Computed values

1. Al5PAs4 [Cm], neutral vacant As site (site 1 of 4), 30-atom cell: DFT (PBE) (remark: doubtful) net spin moment of the cell 0.333 μB, largest spin moment on one atom 0.025 μB
2. Ga2NAs [P3m1]: r2SCAN meta-GGA density of states within about 0.4 eV of the Fermi level 0.115 states/eV per atom
3. In2AlP2As [P3m1]: DFT (PBE) lattice constant a 4.154 Å, lattice constant c 10.20 Å
4. HgZnSeTe (11-20) [R3m], 8.6 Å film: PBE+D3 ionization energy 5.29 eV
5. KSbS2 [C2/c], (001) surface, 8.8 Å film: PBE0@PBE calculated smallest direct gap 2.815 eV; vs observed: bulk KSbS2 (C2/c): band gap 1.67 eV (polycrystal, 300 K, database entry flagged as not calculated)
6. Pd4Se3O [I-42m]: DFT (PBEsol) density 7.656 g/cm³, mean distance to the nearest neighbour 2.233 Å, lattice constant a 4.809 Å, lattice constant c 12.73 Å, mean distance from O to its 4 nearest neighbours 2.138 Å, mean distance from Se to its 4 nearest neighbours 2.404 Å
7. GeSi3 (100) [Pmn21], 11.6 Å film, hydrogen-capped: DFT (PBE) ionization energy 4.58 eV
8. InAg2AuO2 [P21/m]: DFT (PBE) volume 20.1 Å³/atom